Calculated properties

At the SevenNet-0 (machine-learned potential) level, Co1 Ge2 Ni1 Sc1 [#119] shows an E$_{f}$ of -0.60 eV per atom. According to DFT (PBEsol), a sheet of HfZrS2Te2 (+1.5% uniaxial strain in its plane, at right angles to a shortest lattice vector, other dimensions held) has a calculated bandgap energy of 0.00 eV. According to GW (G₀W₀@HSE06), Al4 In1 N7 Sc2 [#160] (+2% biaxial strain in the (0001) plane) has a calculated minimum direct band gap of 3.045 eV. According to MACE-MPA-0 (machine-learned potential), Sr2Cu2HgO2Se2 [I4/mmm] (remark: without LO-TO splitting) has an ω$_{max}$(Γ) of 566 cm^-1. At the DFT-LDA level, Hf1 Pt2 S8 Sn1 [#10] (remark: doubtful: it relaxed to a cell whose proportions differ from the given one's by over 8%) shows an E$_{f}$ of -0.87 eV per atom. According to DFT-LDA, Ni1 S1 Se1 [#198] has a V/N of 14.8 Å^3/atom. At the r²SCAN+D3(BJ) level, C11H15CuCl2N2O2 [P1] shows a calculated bandgap energy of 0.70 eV. According to PET-OMat-S (machine-learned potential), CaCo2Ga2 [I4/mmm] has an elastic stiffness c44 of 35.66 GPa, a polycrystalline Poisson's ratio ν (Hill average) of 0.314, a longitudinal wave velocity of the polycrystalline aggregate of 4.625 km s⁻¹, a shear sound speed (polycrystalline) of 2.409 km s⁻¹ and a Debye temperature (elastic) of 313.0 K. At the r²SCAN+D3(BJ) level, Hf2 Se4 Sn1 Te2 [#12] shows a V/N of 28.0 Å^3/atom. According to DFT-LDA, B4P3Bi [Amm2] has a density of electronic states g(E) within roughly 0.2 eV on either side of the Fermi level of 0.024 states/eV per atom. According to hybrid DFT (HSE06), Fe5 Si1 Sn2 [#65] (remark: not the ground state) has a total magnetic moment per atom of 1.15 Bohr magnetons per atom. At the HSE06+D3(BJ) level, C$_{7}$H$_{5}$Br$_{2}$NO$_{2}$ [#2] (+1.5% uniaxial strain along [001]) shows a calculated minimum direct band gap of 3.852 eV and a harmonic mean of the directional hole effective masses of 3.079 m₀. According to HSE06+D3, H4 O2 S1 Se1 Si2 [#7] (at 1 GPa) (remark: doubtful: the k-points may have missed a band edge, or a crossing of bands) has an electron band mass of 0.97 m₀. According to vdW-DF, strontium molybdate(VI) (SrMoO$_{4}$) [#15] (on the lattice of HgMoO4) has a calculated minimum direct band gap of 2.986 eV. According to SCAN+rVV10, CrB3 [R-3m] has a V/N of 7.8 Å^3/atom. At the DFT (r2SCAN) level, In4 P4 Se1 Zn1 [#160] shows a harmonic mean of the directional hole effective masses of 0.214 m₀. At the hybrid DFT (HSE06) level, Pt3 Se5 Te3 Zr1 [#156] (+1.5% shear strain between [11-20] and [1-100]) shows a density of electronic states g(E) within roughly 0.4 eV on either side of the Fermi level of 0.211 states/eV per atom. At the r²SCAN+rVV10 level, S7 Se1 Sn2 Ta2 [#156] (+1.5% shear strain between [11-20] and [1-100]) shows a density of electronic states g(E) within roughly 0.4 eV on either side of the Fermi level of 0.302 states/eV per atom, a strain energy of 0.823 meV/atom and a τ of 0.827 GPa. At the SOGGA level, Ta3NbO6 [P-1] (-1.2% uniaxial strain along [100]) shows a calculated minimum direct band gap of 0.559 eV. At the PET-MAD-S 1.6 (machine-learned potential) level, zinc polonide (ZnPo) [#186] (+1% biaxial strain in the (0001) plane) shows a strain energy of 1.698 meV/atom and an average of the two in-plane principal stresses (tension taken as positive) of 0.841 GPa. At the r²SCAN+SOC level, Al1 In2 O6 Ti1 [#146] (+2% biaxial strain in the (0001) plane) shows a total magnetic moment per atom of 0.09 Bohr magnetons per atom. According to HSE06+D3, carbon ditelluride (CTe$_{2}$) [#60] (at 2 GPa) has a V/N of 29.4 Å^3/atom. At the DFT (r2SCAN) level, Nb3 Te4 V2 [#8] shows an E$_{f}$ of -0.36 eV per atom. At the DFT (r2SCAN) level, Bi1 In2 Ni1 Pd1 [#156] (+1.5% biaxial strain in the (10-10) plane) shows a V/N of 20.9 Å^3/atom. According to PBEsol+D3, strontium hydride fluoride (SrHF) [#129] has a V/N of 15.8 Å^3/atom. In the lab, unstrained Cs2TeBr6 (Fm-3m) shows a volume of 35.71 Å³/atom (diffraction). At the hybrid DFT (HSE06) level, vacancy-ordered double perovskite cesium hexabromotellurate(IV) [#225] (+0.75% uniaxial strain along [001]) shows a V/N of 39.2 Å^3/atom. At the MACE-MPA-0 (machine-learned potential) level, Nb2 W5 [#166] shows an elastic stiffness c44 of 145.3 GPa, a polycrystalline Poisson's ratio ν (Hill average) of 0.331, a longitudinal wave velocity of the polycrystalline aggregate of 5.559 km s⁻¹, a shear sound speed (polycrystalline) of 2.792 km s⁻¹ and a Debye temperature (elastic) of 365.4 K. According to rVV10, Te2AsPCl2 [Cm] (remark: without LO-TO splitting) has an ω$_{max}$(Γ) of 305 cm^-1. According to r²SCAN+rVV10, Ag2 Br6 Mo1 [#148] has a V/N of 27.0 Å^3/atom. In the lab, unstrained Ag3PS4 (Pmn21) shows a band gap of 2.43 eV (powder, diffuse reflectance). According to hybrid DFT (HSE06), silver orthothiophosphate (Ag$_{3}$PS$_{4}$) [#31] (+2.25% shear strain between [001] and [010]) has a calculated bandgap energy of 2.28 eV. According to GAM, Co4 Ti3 [#139] has a density of electronic states g(E) within roughly 0.2 eV on either side of the Fermi level of 1.226 states/eV per atom, a spin polarization P close to the Fermi level of -50.47 % and a highest spin magnetic moment among all atomic sites of 1.685 μ_B. According to DFT (PBEsol), Mn2 Nb1 Zr2 [#71] (remark: without LO-TO splitting) has an ω$_{max}$(Γ) of 260 cm^-1.